First-principles data

With r2SCAN, we obtain for Ta2Ge [I4/mcm, no. 140] a DOS within ~0.2 eV of EF of 0.559 states/eV per atom.

Calculations on NiRhF6 [P-31c] with MACE-MPA-0 (machine-learned potential) yield a bulk elastic modulus of 41 GPa.

Calculations on CaMgZn2Al2 [P-3m1] with SevenNet-0 (machine-learned potential) (remark: without LO-TO splitting) yield a highest optical phonon frequency at Γ of 250 cm-1.

With r2SCAN, we obtain for SrAl2O4 [Ama2, no. 40] a volume of 13.8 A^3/atom. As measured, SrAl2O4 (P21) has a volume of 13.71 Å³/atom (diffraction).

Calculations on Ag3Ni3Al [R3m, no. 160] with vdW-DF2 yield a magnetic moment per atom of 0.03 μ_B/atom.

Calculations on Cu3Ni3Sn2 [Pm, no. 6] ((010) in-plane biaxial strain of +2.4%, no out-of-plane cell relaxation) with PBEsol yield a calculated E_gap of 0.00 eV.

With PET-OMat-S (machine-learned potential), we obtain for PtPd3Ni2Si3 [Amm2] (+1.5% biaxial strain in the (001) plane) a volume of 13.6 A^3/atom.

With PBEsol, we obtain for Ba2CaRuO6 [I4/m, no. 87] (remark: not the ground state) a magnetic moment per atom of 0.19 μ_B/atom.

Calculations on PtPd2NiGe4 [Pm, no. 6] with HSE12s yield a DOS within ~0.2 eV of EF of 0.223 states/eV per atom.

With PET-OMat-S+D3(BJ) (machine-learned potential), we obtain for W2Mo2S5Te3 [P3m1] a formation energy per atom of -0.64 eV atom⁻¹.

Calculations on Ag4C4N4Te3S [Pm, no. 6] ((001) biaxial strain, ε = +4.5%) with Hartree-Fock yield a lowest photon energy hν with α ≥ 10 μm⁻¹ of 8.928 eV, a power reflection coefficient at 589 nm of 6.028 %, a refractive index at 589 nm of 1.651, a refractive index at 193 nm of 1.810 and an Im(ñ) at 193 nm of 0.000.

Calculations on Kr [R-3m] with HSE06+D3 yield a calculated density of 2.497 g/cm^3, an average nearest-neighbor distance ⟨dNN⟩ of 4.286 Å, a unit-cell parameter a of 4.288 Å, a unit-cell parameter c of 31.51 Å and a minimum distance from Kr to any other atom of 4.285 Å. Measurements on Kr (solid, Fm-3m) find a density of 2.8 g/cm³ (solid).

With PET-OMat-S (machine-learned potential), we obtain for Co4Al3Si [P4/mmm] an elastic stiffness coefficient c44 of 127.8 GPa, a Hill-averaged Poisson ratio of 0.299, a longitudinal acoustic velocity (polycrystalline average) of 6.855 km/s, a polycrystalline shear wave velocity of 3.669 km/s and a Debye temperature from elastic wave velocities of 542.4 K.

Calculations on ordered Zr0.5Ti0.5Se2 [P2/m, no. 10] ((001) biaxial strain, ε = -3%) with rVV10 yield a DOS within ~0.2 eV of EF of 0.230 states/eV per atom, a strain energy of 12.07 meV/atom and a mean biaxial stress (tension positive) of -2.870 GPa.

Calculations on PbSn5S6 [C2/m, no. 12] with r2SCAN yield an avg. NN distance at the S site (6 neighbors) of 2.920 Å.

Calculations on Ga4BN4As [R3m] (on the lattice of Al4BN4As) with rev-vdW-DF2 yield a DOS within ~0.2 eV of EF of 0.120 states/eV per atom.

With r2SCAN, we obtain for FePdAs [P4/nmm, no. 129] a magnetic moment per atom of 0.93 μ_B/atom.

With r2SCAN, we obtain for AgCu3Au3 [I4mm, no. 107] a formation energy per atom of -0.01 eV atom⁻¹.

With r2SCAN, we obtain for MgHfPtZn [P4_2/mmc, no. 131] a formation energy per atom of -0.64 eV atom⁻¹.

With r2SCAN, we obtain for TaCoSi [Pnma, no. 62] a formation energy per atom of -0.68 eV atom⁻¹.

Calculations on GaAl4BP6 [Cm, no. 8] with MACE-MPA-0 (machine-learned potential) yield a formation energy per atom of -0.43 eV atom⁻¹.

With r2SCAN, we obtain for CdHgZn2Te4 [Cm, no. 8] ((001) biaxial strain, ε = +1%) a longest Cd bond length in the first coordination shell of 2.839 Å and a (001) out-of-plane strain of -1.047 %.

With CHGNet 0.3.0 (machine-learned potential), we obtain for BaVAs2O8 [C2/m] a lowest zone-center optical phonon frequency (negative if imaginary) of 32.57 cm-1.

With TASK, we obtain for stannite Cu2HgSiTe4 (uniaxial [100] strain of -2%) a calculated E_gap of 0.57 eV.

With optB86b-vdW, we obtain for VGe2 [P6_222, no. 180] ((0001) biaxial strain, ε = +1%) (remark: doubtful: the average over energy may be far from the value at the Fermi level itself, and can even change the other way) a DOS within ~0.2 eV of EF of 0.618 states/eV per atom.

With r2SCAN, we obtain for Ni2SiS4 [Fd-3m, no. 227] a volume of 15.7 A^3/atom.

With WC, we obtain for ordered AlAs0.75Sb0.25 [I2_12_12_1, no. 24] an E − E(P-4m2 ordering) of -3.513 meV/atom.

With PBEsol+SOC, we obtain for MgPo [F-43m] a volume of 37.0 A^3/atom.

With HSE06, we obtain for MgCd2Hg2Se5 [Imm2, no. 44] a volume of 28.6 A^3/atom.

With r2SCAN, we obtain for BaOsSbO6 [P312, no. 149] a lowest photon energy hν with α ≥ 10 μm⁻¹ of 3.060 eV, a power reflection coefficient at 589 nm of 14.81 %, a refractive index at 589 nm of 2.251, an Im(ñ) at 589 nm of 0.000, a refractive index at 193 nm of 2.473 and an Im(ñ) at 193 nm of 0.847.

With PBEsol, we obtain for Pb2ZrTiO6 [Fm-3m, no. 225] a volume of 13.1 A^3/atom.

Calculations on IrNiZn6 [Pmm2, no. 25] with MACE-MPA-0 (machine-learned potential) yield a Hill-averaged shear modulus GH of 40.40 GPa, a Young's modulus E in the Hill approximation of 108.9 GPa, a Hill-averaged Poisson ratio of 0.348, a longitudinal acoustic velocity (polycrystalline average) of 4.205 km/s, a polycrystalline shear wave velocity of 2.033 km/s and a Debye temperature from elastic wave velocities of 284.6 K.